First-principles data

v2-sregTM gives Hf3SSe3Te2 (space group Cm, No. 8) (remark: doubtful: the gap is so narrow that the bands may be crossed or inverted) a calculated VBM–CBM gap of 0.05 eV. PBEsol gives Sr2Ca2Pt2Pd intermetallic (space group R3m, No. 160) a calculated VBM–CBM gap of 0.00 eV. HISS+SOC gives a (110)-oriented film of MgPtIn intermetallic (about 11 Å thick, with Cd for the outermost In) a calculated VBM–CBM gap of 0.00 eV. HSE06 gives zirconium selenide (Zr3Se) (space group I-4, No. 82) a calculated VBM–CBM gap of 0.00 eV. TM gives CaZnSbH(11-20) (space group R-3m, No. 166) (4.3 Å film) a calculated VBM–CBM gap of 1.80 eV. BLYP predicts that the (100) facet of iridium palladium silicide (Ir2PdSi2) (space group P4/mbm, No. 127) (14.0 Å film) has a calculated VBM–CBM gap of 0.00 eV. HISS predicts that the (11-20) facet of Pt3Cu4 intermetallic (space group R3m, No. 160) (5.3 Å film) has a calculated VBM–CBM gap of 0.00 eV. HSE06 gives PuOF(100) (space group P4/nmm, No. 129) (7.8 Å film) (remark: doubtful) a calculated VBM–CBM gap of 2.01 eV. HSE06 predicts that the (101) surface of TiNi2Si3 (space group I4/mmm) (3.7 Å film) has a calculated VBM–CBM gap of 0.00 eV. r2SCAN predicts that the (100) facet of barium vanadium nitride (BaVN3) (space group Cmcm, No. 63) (8.5 Å film) has a calculated VBM–CBM gap of 0.00 eV. HSE06 gives a (010) film of MnCr2TaO8 (about 10 Å thick (on the ordered crystal's own axes), with Se for the outermost O) a calculated VBM–CBM gap of 0.00 eV. HSE06 gives HfZrGe2O8 (space group Imm2) a calculated VBM–CBM gap of 3.89 eV. HSE06 predicts that a (001)-oriented film of magnesium tantalum germanide (MgTaGe) (about 14 Å thick (on the ordered crystal's own axes), with In for the outermost Mg) has a calculated VBM–CBM gap of 0.00 eV. r2SCAN+rVV10 predicts that L12 Mn3Sb(111) (8.7 Å film) has a calculated VBM–CBM gap of 0.00 eV. HISS gives Mn2Co8Al5In intermetallic (space group P2/m, No. 10) a calculated VBM–CBM gap of 0.00 eV. HSE06 predicts that a (100) film of Y2Au2Pb (about 8 Å thick, with Cd for the outermost Au) has a calculated VBM–CBM gap of 0.00 eV. LDA predicts that Ru2CoAl2 intermetallic (space group I4/mmm, No. 139) has a calculated VBM–CBM gap of 0.00 eV. LDA gives the (100) surface of V7Sn (space group I4/mmm) (8.5 Å film) a calculated VBM–CBM gap of 0.00 eV. PBEsol gives tantalum vanadium carbide (Ta4VC4) (space group I4/m, No. 87) a calculated VBM–CBM gap of 0.00 eV. HSE03 gives the (010) facet of yttrium nickel silicide (Y2NiSi2) (space group C2/m, No. 12) (8.3 Å film) a calculated VBM–CBM gap of 0.00 eV. GW (G₀W₀@PBEsol) predicts that YScTaNbO8 (space group P2) has a calculated VBM–CBM gap of 5.48 eV. HSEsol predicts that the (110) surface of Cd2SeTe (space group I-42d) (4.4 Å film) has a calculated VBM–CBM gap of 2.70 eV. AM05 gives ScAsO4 (space group P21/c) a calculated VBM–CBM gap of 2.01 eV. HSE06 gives Sc4ZrTaCo6 intermetallic (space group I4/mmm, No. 139) a calculated VBM–CBM gap of 0.00 eV. HISS gives the (010) facet of yttrium tungsten nitride (YWN3) (space group Pmc2_1, No. 26) (11.8 Å film) a calculated VBM–CBM gap of 2.75 eV. r2SCAN+D3(BJ)-ATM gives Ta3NbW5 (space group Imm2) a calculated VBM–CBM gap of 0.00 eV. HSE06 gives the (101) facet of manganese cobalt gallium carbide (Mn2Co4Ga2C) (space group I4/mmm, No. 139) (8.4 Å film) a calculated VBM–CBM gap of 0.00 eV. HSE06 gives Sc5SbSe4(010) (space group Immm, No. 71) (9.7 Å film) a calculated VBM–CBM gap of 0.00 eV. BEEF-vdW gives KCNSe(010) (space group P2_1/c, No. 14) (11.2 Å film) a calculated VBM–CBM gap of 3.38 eV. HSE06 predicts that scandium copper sulfide (ScCuS2) (space group P3m1, No. 156) has a calculated VBM–CBM gap of 1.99 eV. In experiments on it, the band gap is 1.8 eV (optical absorption). HSE12s predicts that the (10-10) surface of NbMnAs (space group P-62m) (5.6 Å film) (remark: not the ground state) has a calculated VBM–CBM gap of 0.00 eV. r2SCAN+rVV10 predicts that Ti2CrCN2(010) (space group Immm, No. 71) (8.3 Å film) has a calculated VBM–CBM gap of 0.00 eV.